At the r2SCAN, averaged at 300 K level, CuGaSi₂As₄ (space group Pc, no. 7) shows a direction-averaged hole mass of 0.58 m_e. According to HSE06 hybrid DFT, Ba₇HfSn₆O₂₁ (space group R3̄, no. 148) has a net magnetic moment μ of 0.0 μ_B/atom. At the Boltzmann equation in PBEsol level, SrTh₂N₂F₄ (space group I4/mmm, no. 139) (temperature: 300) shows a directionally averaged lattice thermal conductivity κl at 300 K from the phonon BTE with PBEsol force constants of 6.07 W/mK. At the GGA-PBEsol level, CaHgBi (space group F4̄3m, no. 216) shows a computed band gap of 0.0 eV. According to r2SCAN+rVV10, Li₂PbS₂ (space group P3̄m1, no. 164) has a Fröhlich polaron coupling constant αe of conduction-band electrons of 1.96, a binding energy of the large electron polaron of 62.7 meV, a dimensionless Fröhlich parameter α (holes) of 1.94, a hole Fröhlich polaron binding energy E_pol of 61.8 meV, a mean longitudinal optical phonon energy ħω_LO of 31 meV and a static relative permittivity εs entering the polaron model of 25.6. According to r2SCAN meta-GGA, Ra₂PdZrO₆ (space group Fm3̄m, no. 225) has an average volume per atom of 14 Å³/atom. According to GGA-PBEsol, Zr₂BBi (space group P6₃/mmc, no. 194) has a density of 8.64 g/cm³ and an electronic density of states at the Fermi level N(EF) of 0.48 per eV per atom. At the anisotropic Eliashberg theory in PBEsol level, LuWRe (space group Imma) shows an anisotropic Eliashberg Tc of 0.0 K. According to r2SCAN+rVV10, Ga4SiS4 (space group Pa-3) has a static dielectric constant κ of 11. At the r2SCAN meta-GGA level, La₄BC₅ (space group P4/mmm, no. 123) shows a net magnetic moment μ of 0.0 μ_B/atom. At the r2SCAN meta-GGA level, Ca₅Si₂N₆ (space group C2/m, no. 12) shows a density of 3.08 g/cm³, an energy relative to competing phases of -34 meV per atom and a cohesive energy Ec of 5.08 eV per atom. When KInTe2 (I4/mcm) is measured, the volume is 33.53 Å³/atom (diffraction). According to r2SCAN+rVV10, KInTe₂ (space group I4/mcm, no. 140) has an average volume per atom of 34 Å³/atom. According to HSE06 hybrid DFT, Na₅YW₄O₁₆ (space group I4₁/a, no. 88) has a computed band gap of 5.7 eV. According to HSE06 hybrid DFT, AgAuSe (space group Fmmm) has a computed smallest direct band-gap energy Eg,dir of 1.91 eV and a density of 5.16 g/cm³. When KAg2PS4 (I-42m) is measured, the optical gap is 2.92 eV (at an unstated temperature, from a Tauc plot). At the DD-r2SCANH with spin-orbit coupling level, KAg₂PS₄ (space group I4̄2m, no. 121) shows a computed band gap of 2.8 eV. According to r2SCAN+U, averaged at 300 K, bixbyite-type Cr₂O₃ has a direction-averaged hole mass of 6.20 m_e. According to r2SCAN+rVV10 fit to orders, Monte Carlo, ordered MnSe₀.₇₅S₀.₂₅ (space group P6̄m2, no. 187) (transition: Néel) has an antiferromagnetic ordering temperature T_N by total-energy mapping of 547 K. According to r2SCAN meta-GGA, GdMn2B6 (space group Immm) has a formation energy from the elements of -0.6 eV per atom. At the r2SCAN meta-GGA level, V6AlGe (space group Pm-3) shows a net magnetic moment μ of 0.3 μ_B/atom. At the PET-MAD, anharmonic (SCPH), on a structure that the potential relaxed and DFT didn't level, GaGeSbO₆ (space group P4₂nm, no. 102) (temperature: 300) shows a lowest static mode wavenumber in the superlattice at 300 K from SCPH using a machine-learned force field of 74 cm-1, a static-limit frequency of the lowest-lying mode that doubles the unit cell, from SCPH at 300 K with a machine-learned force field of 74 cm-1, a static ω(Γ) of the lowest optical mode, if IR-active, at T = 300 K (SCPH, MLIP) of 123 cm-1, an anharmonicity metric σA (MLFF-based SCPH, T = 300 K) of 0.18, a vibrational free energy at 300 K from SCPH with a machine-learned potential of 57.9 meV per atom and a dynamical stabilization temperature (SCPH, machine-learned potential) of 0.0 K. According to r2SCAN+rVV10, KLi₄Sb₄ (space group Immm, no. 71) has a smallest unscreened plasma frequency for any polarisation direction of 3.07 eV, a max. eigenvalue of the ωp tensor of 7.94 eV, a root mean square Fermi velocity of 10.22 10⁵ m/s, a resistivity–MFP product of 19.9 10⁻¹⁶ Ω m², a (ρλ)_min (best transport axis) of 10.3 10⁻¹⁶ Ω m² and a ρλ along the worst axis of 40.2 10⁻¹⁶ Ω m². At the r2SCAN meta-GGA level, LiSbO₃ (space group C2/m, no. 12) shows a density of 5.06 g/cm³, an energy relative to competing phases of 16 meV per atom and a cohesive energy Ec of 4.37 eV per atom. At the r2SCAN meta-GGA level, Ca₃Ga₂TiO₈ (space group Pc, no. 7) shows an average volume per atom of 12 Å³/atom. At the HSE06 hybrid DFT level, Li₃IrH₄ (space group Cmcm, no. 63) shows a computed band gap of 0.7 eV.